compound & symmetry & case & theory & remark & result & measured \\
\hline
ScCrW4 & Cm & at 3 GPa & GGA-PBEsol & - & volume per atom 15.3 Å^3/atom & - \\
hexagonal MnNi₃ & P6₃/mmc & - & MEAM (force field) & - & G_VRH 73.92 GPa; aggregate Young's modulus Y (VRH) 194.6 GPa; elastic stiffness constant C11 278.1 GPa; elastic stiffness constant C12 137.1 GPa; elastic stiffness constant C13 109.9 GPa; elastic stiffness constant C33 317.1 GPa & - \\
monoclinic CaZn₃O₄ & Cm & - & HSE06@PBE & - & calculated smallest valence-to-conduction band gap at the same k-point 3.033 eV & - \\
orthorhombic Co₂PtMn & Pmmm & - & PET-OMat-S (machine-learned potential) & not the ground state & wavenumber of the lowest-lying optical phonon at the Brillouin zone centre (negative if imaginary) 129.7 1/cm & - \\
monoclinic C₆I₆ & P2₁/c & -0.75% biaxial strain parallel to (001) & HSE06+D3 & - & electron band mass 0.62 m0 & - \\
monoclinic C₄H₆ & C2/m & - & r²SCAN & doubtful & mh* (harmonic average over directions) 1.332 m0 & - \\
tetragonal PrAg₂Ga₂ & I4/mmm & - & GGA-PBEsol & - & volume per atom 19.7 Å^3/atom & - \\
TiRhCoGa & I-4m2 & - & DFT-LDA & - & magnetic moment 0.00 μ_B/atom & - \\
cubic LuPd₃B & Pm3̄m & - & GGA-PBEsol & - & mass density 11.09 g/cm^3; average nearest-neighbor distance 2.290 Å; a 4.229 Å; mean distance d_avg of the 12 nearest atoms from the Lu site 2.990 Å & a = 4.09 Å (diffraction) \\
Sn8Ge3C5 & Pm & - & GGA-PBEsol & - & calculated band-gap energy 0.00 eV & - \\
PdO2F5 & P1 & at 1.5 GPa & r²SCAN+D3(BJ) & doubtful: two programs disagree under rev-vdW-DF2 & cell parameter along the b axis 4.686 Å; minimum distance from O to its nearest neighbors 1.164 Å; maximum first-shell bond length around oxygen 1.164 Å & - \\
Pu2Au2In & P4/mbm & - & PET-OMat-S (machine-learned potential) & not the ground state & G_VRH 21.74 GPa; aggregate Young's modulus Y (VRH) 58.95 GPa; elastic stiffness constant C11 86.93 GPa; elastic stiffness constant C12 54.62 GPa; elastic stiffness constant C13 62.41 GPa; elastic stiffness constant C33 79.92 GPa & - \\